r²SCAN+rVV10 gives Ag₂HgGeSeS₃ (No. 1) a density of 5.97 g/cm³, an energy above competing phases of 14 meV/atom and a cohesive energy of 3.15 eV/atom.

r2SCAN predicts that Sr₂₄Hf₃SiO₃₂ (No. 221) has a magnetic moment of 0.00 μB per atom.

r²SCAN+rVV10 gives a (010)-oriented beta-LiGaO₂ surface (atoms: as cut) a semilocal ionisation energy of 6.61 eV and a semilocal electron affinity of 2.67 eV.

the study of a defect (r²SCAN, against HSE06's band edges) predicts that Pt on In's site in InAlP2 (P-4m2) has a defect's formation energy in mid-gap, under the growth that favours it of 2.77 eV.

r2SCAN gives ScCoAl (Amm2) (remark: the magnetic order is undecided) a largest atomic moment of 1.70 μB, a magnetisation of 0.25 T, a size of the spin polarisation at Fermi level of 8 % and a lead of parallel spins over the best other order of 0.0 meV per magnetic atom.

r2SCAN predicts that a (213̄1)-oriented surface of scandium tungsten silicide ScWSi (No. 189) has a surface energy of 2.18 J/m².

r²SCAN+rVV10 gives the (101) surface of BaPbO3 (Imma) (remark: from the mean of two faces 1.6 eV apart; about 1.6 eV more on a face of like energy; a learned potential puts a cut that couldn't be used 0.08 J/m² lower) a semilocal electron affinity of 4.67 eV and a semilocal ionisation energy of 4.97 eV.

r²SCAN+rVV10 gives La4Cu3Sb8 (I-42m) a bulk modulus of 70 GPa.

r²SCAN+rVV10 predicts that L21 ScAg₂In has a volume of 18.8 Å³ per atom. When ScAg2In (Fm-3m) is measured, the volume is 18.97 Å³/atom (diffraction).

HSE06 predicts that BiGeTe3 (P-31m) has a computed band gap of 0.77 eV.

vdW-DF-cx predicts that Ta2CSe2 (P-3m1) has a volume of 16.9 Å³ per atom.

r²SCAN linear response, Monte Carlo gives ordered MnCoGe₀.₅Si₀.₅ (No. 26) (transition: Curie) a Curie temperature by linear response of 639 K.